First-principles data

DFT (r2SCAN) run on orthorhombic BeAg11Mg4 in Amm2 finished: mean atomic volume = 17 Å³ per atom
DFT (r2SCAN) run on cubic Ga5Ni8Mn3 in Pm-3m finished: mean atomic volume = 12 Å³ per atom
DFT (r2SCAN) run on orthorhombic cadmium monosulfide (CdS) in Cmmm finished: mean atomic volume = 22 Å³ per atom; vs measured: CdS (F-43m): volume 24.81 Å³/atom (diffraction)
DFT (r2SCAN) run on orthorhombic ruthenium monosilicide (RuSi) in Pnma finished: formation energy per atom = -0.6 eV/atom; vs measured: RuSi (phase not stated): formation enthalpy -15.9 kcal/mol (298 K)
r2SCAN+U run on scheelite scandium orthovanadate finished: shear modulus of elasticity = 52 GPa, Young's modulus = 141 GPa
DFT (r2SCAN) run on rhombohedral Ga2CaSb2 in R-3m finished: theoretical density = 5.04 g/cm³, signed distance to the hull of all other phases (positive above) = 15 meV atom⁻¹, cohesive energy = 3.13 eV/atom, electronic density of states at the Fermi level N(E_F) = 0.04 per eV per atom
r2SCAN+rVV10 run on rhombohedral ordered MgSe0.5S0.5 in R-3m finished: mean atomic volume = 19 Å³ per atom
r2SCAN+rVV10 run on triclinic RbHTe2O6F2 in P1 finished: shear modulus of elasticity = 12 GPa, Young's modulus = 31 GPa